DFT results

| Compound | Space group | Case | Functional | Remark | Result | expt. |
|---|---|---|---|---|---|---|
| rock-salt stannous sulfide | - | at 3 GPa | PBEsol | - | V/N 22.7 Å³/atom | SnS (Fm-3m) at ambient pressure: volume 24.39 Å³/atom (diffraction) |
| tetragonal Hf2CrPt intermetallic | P4/mmm | - | SevenNet-0 (machine-learned potential) | doubtful: it relaxed to a cell whose proportions differ from the given one's by over 8% | formation energy from the elements -0.65 eV atom⁻¹ | - |
| tetragonal CaRhFeP2 (calcium rhodium iron phosphide) | I-4m2 | - | MACE-MPA-0 (machine-learned potential) | - | bulk modulus B 71 GPa | - |
| cubic Rb2CsRuF6 (rubidium cesium ruthenium fluoride) | Fm-3m | - | WC | - | spin polarization near the Fermi level -99.99 %; largest single-site spin moment (m_max) 0.618 Bohr magnetons | - |
| cubic trisilver phosphate | - | - | HSE06 | - | V/N 13.9 Å³/atom | volume 13.68 Å³/atom (diffraction) |
| monoclinic SrMgO4 (strontium magnesium oxide) | C2 | - | RS-DDH | - | onset energy of strong light absorption (abs. coeff. 10/μm) 6.644 eV; reflectivity R(λ = 589 nm) 6.470 %; index of refraction at 589 nm 1.682; k at 589 nm 0.000; index of refraction at 193 nm 2.043; k at 193 nm 0.004 | - |
| Ta2CoB2 | Immm | - | PBEsol | - | density of states N(E) averaged over approximately EF ± 0.2 eV 0.542 states/eV per atom | - |
| monoclinic InBiS (indium bismuth sulfide) | C2/m | - | rev-vdW-DF2 | doubtful: the gap is so narrow that the bands may be inverted | average electron effective mass 0.09 m_0 | - |